- Cs2AuCuTe2 [C2/m]: mBEEF calculated E_g^dir 1.834 eV
- Al1 Ga2 N3 [C222₁, No. 20]: DD-PBE0 calculated band gap 3.99 eV [lab value: Al1 Ga2 N3 (alloy, P63mc): band gap 4.09 eV (film, photoluminescence peak)]
- monoclinic hafnium oxide, [010], [001] shear strain component = +4.5%: hybrid DFT (HSE06) electron effective mass 1.40 m_e
- IrIn2 [Fddd], -1.5% biaxial strain in the (001) plane: DFT-PBEsol cell volume per atom 19.3 Å³ per atom
- fcc argon [Fm3̄m, No. 225], at p = 3 GPa: DSH calculated E_g^dir 14.31 eV [lab value: Ar (fcc, Fm-3m) at ambient pressure: band gap 14.2 eV]
- Cu2 Mg1 S2 Se2 Si1 [C2, No. 5]: DFT-PBEsol hole effective mass (harmonic mean over directions) 0.470 m_e, Voigt–Reuss–Hill shear modulus 26.62 GPa, Hill-averaged Young's modulus 71.45 GPa, Poisson's ratio (Voigt–Reuss–Hill average) 0.342, v_L (polycrystal) 5.144 km/s
- LiNbCoAl [P-43m]: sX-LDA calculated band gap 0.00 eV
- Hf4N3 [C2/m], -1% biaxial strain in the (001) plane: DFT (r2SCAN) calculated band gap 0.00 eV